| compound | space group | system | functional | remark | result | measured |
|---|---|---|---|---|---|---|
| CsLiZnSe2 | No. 119 | same cell size and shape as CsLiZnS2 | r²SCAN+D3(BJ) | - | static dielectric constant 7.8 | - |
| YNiCuZn | R3m | - | r²SCAN+rVV10 | - | density of states within about 0.2 eV of the Fermi level 0.539 states/eV per atom; mean Fermi velocity 5.507 10⁵ m/s; Drude plasma energy (mean over directions) 5.650 eV; Drude plasma energy (in the basal plane) 6.325 eV; Drude plasma energy (along c) 3.969 eV; resistivity times mean free path, ρλ (mean over directions) 9.903 10⁻¹⁶ Ω m² | - |
| CsKH2Br4 | No. 97 | - | GGA-PBEsol | - | shear modulus (Hill average) 3.64 GPa; Young's modulus (Hill average) 9.90 GPa; elastic constant C11 16.42 GPa; elastic constant C12 14.92 GPa; elastic constant C13 7.41 GPa | - |
| AgTlInAlF6 | No. 216 | - | r²SCAN | doubtful: the cell and its end members may not have kept one structure | energy of mixing from AgTl2AlF6 and AgIn2AlF6 in the Fm-3m structure -0.153 meV/atom | - |
| Fe2Pd3Cu | No. 123 | - | EAM (force field) | - | shear modulus (Hill average) 50.02 GPa; Young's modulus (Hill average) 136.5 GPa; elastic constant C11 253.1 GPa; elastic constant C12 105.3 GPa; elastic constant C13 152.4 GPa; elastic constant C33 188.1 GPa | - |
| HfPtSSe3 | No. 156 | at 1.5 GPa | v2-sregTM | - | theoretical band gap 0.18 eV | - |
| TaIr2B4 | No. 71 | - | rVV10 | - | density of states within about 0.2 eV of the Fermi level 0.186 states/eV per atom | - |
| BaPt2Cu4 | No. 139 | - | MACE-MPA-0 (machine-learned potential) | - | lowest optical phonon at the zone centre (negative if imaginary) 67.07 cm⁻¹ | - |
| PtCo2Pd | No. 99 | same cell size and shape as FeCo2Pd | PET-OMat-S (machine-learned potential) | - | lowest optical phonon at the zone centre (negative if imaginary) 118.3 cm⁻¹ | - |
| GeSi4C5 | I-4 | - | HLE17 | doubtful | mean electron effective mass 0.33 m_e | - |
| GaN | - | under +1.5% shear between [0001] and [1-100] | PBEsol+D3 | - | theoretical band gap 1.95 eV | unstrained GaN (wurtzite, P63mc): band gap = 3.39 eV (298 K) |
| In6Al2Sb5As3 | Cm | - | r²SCAN+SOC | - | formation energy -0.31 eV/atom | - |
| CuAu5 | No. 65 | - | r²SCAN | - | theoretical band gap 0.00 eV | - |
| TaIrSi | No. 216 | under uniaxial strain of -4.5% in the [111] direction | BEEF-vdW | - | volume 17.2 Å³/atom | unstrained TaIrSi (Pnma): volume = 14.64 Å³/atom (diffraction) |
| MgYInSiO6 | No. 146 | - | PBE0 | - | bulk modulus 148 GPa | - |
| TiSi3C4 | No. 115 | at 16 GPa | GGA-PBEsol | - | volume 10.3 Å³/atom | - |
| La2Ag2O5 | C2/m | -1.5% biaxial strain in the (100) plane | SevenNet-l3i5 (machine-learned potential) | - | lowest optical phonon at the zone centre (negative if imaginary) 62.99 cm⁻¹ | - |
| KTaP2 | No. 122 | - | GGA-PBEsol | doubtful: the cell is unstable against strain in DFT | elastic constant C11 47.97 GPa; elastic constant C12 19.99 GPa; elastic constant C13 19.11 GPa; elastic constant C33 22.49 GPa; elastic constant C44 -8.19 GPa | - |
| InSbSeTe2 | C2/m | +2% uniaxial strain along [010] | optB88-vdW | - | volume 32.1 Å³/atom | - |
| PdPtBr6 | No. 148 | - | SG4 | - | volume 24.3 Å³/atom | - |
| NiCuTe | No. 216 | - | HISS+SOC | without LO-TO splitting | highest zone-center phonon frequency 223 cm-1 | - |
| Be2F3I | No. 8 | - | DD-RSH-CAM | - | theoretical band gap 8.46 eV | - |
| MnNi7 | Fm-3m | - | r²SCAN | - | volume 10.8 Å³/atom | - |
| TiCu2Al | No. 216 | - | SOGGA11 | - | volume 14.6 Å³/atom | TiCu2Al (Fm-3m): volume = 13.66 Å³/atom (diffraction) |